DFT results

YMgTl [P$\bar{6}$2m], cell and coordinates from the r²SCAN meta-GGA / HSE / areal ballistic conductance for transport normal to the (0001) plane: 0.0872 ×10¹⁵ S/m² / areal ballistic conductance for transport normal to the (10$\bar{1}$0) plane: 0.0444 ×10¹⁵ S/m² / areal ballistic conductance for transport normal to the (11$\bar{2}$0) plane: 0.0438 ×10¹⁵ S/m² / areal ballistic conductance for transport normal to the (10$\bar{1}$1) plane: 0.0777 ×10¹⁵ S/m²
uncovered (111) face of copper, surface Cu atom (bonded to 9 Cu, and to Cl of the adsorbate; level with the adsorbate-free surface's top heavy atom; one of 3 alike) beside reacted ClF (split into F (on Cu) and Cl (on Cu)), adsorbed at an areal density of 1.14/nm² / PBEsol ΔSCF on r2SCAN+rVV10 geometries (remark: its lab check passed, but had no case like this; other products may be lower) / Cu 2p3/2 core-level binding energy relative to E$_{F}$ (calibrated against one experimental peak): 932.59 eV / Cu 2p3/2 chemical shift referenced to the substrate's own Cu 2p3/2 line: -0.22 eV
TiO$_{2}$ with a rutile-type crystal structure, (001) layer strained 25% of the way to a lattice match with IrO$_{2}$, symmetry P42/mnm, ideal rutile parent-cell axes, a ≤ b / r2SCAN+rVV10 (remark: this method missed its lab check; r2SCAN+rVV10 missed a lab check of how strain shifts anatase's soft mode; undoped rutile TiO2 comes out much too soft) / frequency of the a-polarised soft phonon: 124 cm⁻¹ / soft-mode frequency along the b axis: 124 cm⁻¹ / soft-mode frequency ω$_{s}$ in the c direction: 118 cm⁻¹ / Δε$_{soft}$/ε$_{ion}$ along a: 0.98 / soft-mode share of the b-axis lattice permittivity: 0.98 / proportion of the ionic dielectric response along c arising from the soft phonon: 1
O vacancy in amorphous In–Ga–Zn–O with a cation ratio In:Ga:Zn of 1:1:2 / HISS (remark: a learned potential made the glass; not checked against measurements) / standard deviation among sites of the lowest single-hop migration barrier of the vacancy, charge state +2: 0.30 eV
a C vacancy near the interface of SiO2 on 4H-SiC(1-100), 5.6 Å into the 4H-SiC from interface 1, at a site bonded to 4 Si / HSE (remark: one site in one model; this method missed its lab check) / thermodynamic charge-state transition energy (+2/+1) measured from the valence band top of 4H-SiC: 1.48 eV / +2/+1 charge-transition level with respect to the 4H-SiC CBM, positive below it: 1.66 eV / +2/+1 trap level above the valence band edge of amorphous SiO$_{2}$: 3.64 eV / E$_{c}$ − E(+2/+1), amorphous SiO$_{2}$: 3.84 eV / thermodynamic charge-state transition energy (+1/0) measured from the valence band top of 4H-SiC: 1.67 eV / +1/0 charge-transition level with respect to the 4H-SiC CBM, positive below it: 1.46 eV
free-standing (010) slab of nonpolar orthorhombic (Pbcn) ZrO$_{2}$ with 2 cation layers, clean slab, indexed to a 5.0 × 5.6 × 5.2 Å bulk cell / HSE06 on r2SCAN+rVV10 geometries (remark: not checked against measurements) / bulk energy difference ΔE, parent phase minus monoclinic (P21/c) phase: 112.1 meV per cation
[CoF$_{3}$(H$_{2}$O)$_{2}$]⁻(aq), trigonal bipyramidal, quartet / B3LYP-D4/C-PCM with no outer waters / maximum harmonic vibrational wavenumber: 3828 cm⁻¹
RhCp(CO) adsorbed on Rh(111) / rev-vdW-DF2 / net QTAIM charge on the adsorbate: -0.34 e / ΔΦ (after minus before adsorption) at one adsorbate per 1.01 nm²: -0.76 eV / highest harmonic vibrational frequency of the adsorbate: 3091 cm⁻¹
formation of SiI* and iPr-AMD* from SiIN(C(CH$_{3}$)(NCH(CH$_{3}$)$_{2}$))(CH(CH$_{3}$)$_{2}$)* on δ-Ni$_{2}$Si(100) terminated by nickel (unit cell edges b < a < c), iPr-amd: N,N'-diisopropylacetamidinate / RPBE//rev-vdW-DF2 (remark: the surface itself rearranges; the barrier may be too low, as DFT didn't follow the whole path) / activation barrier relative to the adsorbed reactant: 0.80 eV
zinc-blende SiC (3C, F-43m) with 3.7% Ge substitution on the C sublattice (1.8×10²¹ dopants/cm³), neutral dopants arranged periodically, fixed undoped r2SCAN cell, without spin-orbit interaction / TASK on r2SCAN geometries (remark: not checked against measurements; the valence band edge is ill-defined) / calculated mean energy of the in-gap dopant band (VBM = 0): 0.49 eV / calculated energy of the in-gap impurity band bottom with respect to the valence band edge: 0.09 eV / calculated upper edge of the in-gap impurity band relative to the VBM: 0.85 eV / filling factor of the impurity band within the energy gap: 100 % / proportion of the impurity-induced gap states residing on germanium: 28 % / degree of localisation of the in-gap impurity band on the atoms neighbouring Ge: 19 %
amorphous Al2O3 on amorphous InGaZnO4, O atom (bonded to 3 Al at 1.75 to 2.02 Å; 2.8 Å from the defect's centre; 3.1 Å into the amorphous Al2O3 from the interface) at an O vacancy (charge 0; 2.0 Å into the amorphous Al2O3 from the interface) in a stack / PBEsol ΔSCF on HSE06 geometries (remark: atoms' shifts narrowly missed their lab check; one small model of the interface; includes a wider rearrangement of the stack; the band offset between the layers probably has the wrong sign) / screening contribution to the O 1s binding-energy shift with respect to the average inside the a-InGaZnO$_{4}$ without the defect: 1.13 eV
Nb$_{5}$N$_{6}$ [P6$_{3}$/mcm] / r²SCAN / a-axis lattice constant: 5.210 Å / c lattice constant: 10.405 Å [lab value: a = 5.193, c = 10.38 Å (diffraction)]
atomic S adsorbed on fluorinated α-Al2O3(0001), with 15.3 bridging F per nm², coverage 0.73 per nm² / rev-vdW-DF2//r2SCAN+rVV10 (remark: not checked against measurements) / energy of adsorption, negative when adsorption is favorable: -0.12 eV
gas-phase electron-impact dissociative ionization e + PtCl(CO) → Pt(CO)⁺ + Cl + 2e / CCSD(T)//ωB97X-D3(BJ) (remark: not checked against measurements) / thermochemical threshold E$_{th}$(0 K): 12.27 eV
Si(100)-(2×1):H, one H per surface dimer atom, reaction Si-H* + SiMe3Cl → Si-SiMe3* + HCl (ligand exchange on a hydrogen-ended surface), 1.18 nm² simulation cell / r2SCAN+rVV10 / ZPE correction to the activation barrier, relative to the adsorbed state: -0.07 eV / zero-point vibrational energy (ZPVE) correction to the TS energy, relative to the separated reactants: -0.05 eV / change in zero-point energy on adsorption, before reaction: 0.02 eV / zero-point correction to ΔE$_{rxn}$, from the separated reactants to the separated products: -0.03 eV
gas-phase dissociative ionization e⁻ + SiEtCl → SiCl + C2H5⁺ + 2 e⁻ / B2GP-PLYP-D3(BJ)//ωB97X-D3(BJ) (remark: not checked against measurements) / thermochemical threshold E$_{th}$(0 K): 10.97 eV
uncovered (111) face of aluminum, surface Al atom (bonded to 9 Al, and to Mo of the adsorbate; 1.5 Å below the adsorbate-free surface's top heavy atom) beside the adsorbed product of the step MoCl4* → MoCl3* + Cl* (earlier: MoCl5 dissociates at its bond to Cl), adsorbed at an areal density of 0.91/nm² / RPBE ΔSCF on r2SCAN+rVV10 geometries (remark: its lab check passed, but had no case like this; the product may have lower forms) / Al 2p3/2 core-level binding energy relative to E$_{F}$ (calibrated against one experimental peak): 72.70 eV / Al 2p3/2 chemical shift referenced to the substrate's own Al 2p3/2 line: 0.06 eV
decomposition of molecularly adsorbed CO to surface-bound C and O on the ruthenium (0001) face with a pre-existing O adlayer of 11.8 atoms/nm², periodic surface cell of 1.02 square nanometres / harmonic transition-state theory on rev-vdW-DF2 (remark: this method missed its lab check on clean surfaces' barriers) / log10(k$_{f}$/s⁻¹) at 200 °C: -29.2 / log10(k$_{f}$/s⁻¹) at 300 °C: -22.1 / log10(k$_{f}$/s⁻¹) at 400 °C: -17.1 / log10 of the backward rate constant in site⁻¹ s⁻¹ at 300 °C and unit coverages: -1.3 / decadic logarithm of the reactive sticking coefficient at 300 °C in the absence of blocking by the layer: -24.0
Ge-doped polar orthorhombic Hf$_{0.5}$Zr$_{0.5}$O$_{2}$ (Pca2₁) with Ge on 9.38% of cation sites, zero stress, one Zr$_{15}$Hf$_{14}$Ge$_{3}$O$_{64}$ SQS supercell, coherent switching, oxygen moving across the cation planes, Pbcm pathway / LDA (remark: not checked against measurements) / switching barrier E$_{b}$: 161.5 meV per formula unit / ΔE between final and initial polarization states, E$_{final}$ − E$_{initial}$, with dopants kept on their original sites: -0.4 meV per formula unit / switched charge density along c divided by two (P$_{s}$): 80.2 μC cm⁻²
zirconium trialuminide [I4/mmm], $\mathrm{Zr_{Al}}$ defect, 4c sublattice of Al, Strukturbericht D0_23 / PBEsol + dilute-defect thermodynamics (remark: not checked against measurements) / effective defect formation energy in the stoichiometric compound at low temperature: 2.71 eV
amorphous In2O3, O atom (bonded to 4 In; 3.65 Å from the defect) at an O vacancy holding one H (charge +1; as H on metal; the missing O was bonded to 3 In; nearest metals In at 1.9 Å, In at 2.0 Å, In at 2.9 Å, In at 3.6 Å and In at 3.7 Å) / LAK on r2SCAN geometries (remark: such values missed their lab check; a learned potential made the glass; the sign means little, as η is near 1) / ¹⁷O quadrupolar coupling constant C_Q: -1.52 MHz
IrF3 [R-3c] / rev-vdW-DF2 (remark: not checked against measurements) / formation energy per atom: -1.34 eV/atom [lab value: formation enthalpy -1.312 eV/atom (0 K)]
melt-quenched amorphous InGaZnO$_{4}$ (quench rate 270 K/ps), Ga atom (bonded to 5 O at 1.89 to 1.99 Å), quenched sample no. 6, free of defects / r²SCAN (remark: such values missed their lab check; a learned potential made the glass; the sign means little, as η is near 1) / C_Q(⁷¹Ga): -11.1 MHz / EFG asymmetry parameter η: 0.99
4H-carborundum, $\mathrm{C_{i}}$-$\mathrm{H_{i}}$ associate, most stable geometry for each charge state / HSE (remark: not checked against measurements) / change in defect formation energy at -1.5% volumetric strain under hydrostatic deformation, charge state +1, Fermi level at the VBM: 291 meV / change in defect formation energy at +1.5% volumetric strain under hydrostatic deformation, charge state +1, Fermi level at the VBM: -282 meV / change in defect formation energy at -2% biaxial strain in the (001) plane for charge state +1, with the Fermi level at the VBM: 783 meV / change in defect formation energy at +2% biaxial strain in the (001) plane for charge state +1, with the Fermi level at the VBM: -563 meV / ΔE$_{form}$ (-1% strain, uniaxial stress ∥ [100], q = +1, E$_{F}$ at VBM, most stable orientation): 138 meV / ΔE$_{form}$ (+1% strain, uniaxial stress ∥ [100], q = +1, E$_{F}$ at VBM, most stable orientation): -136 meV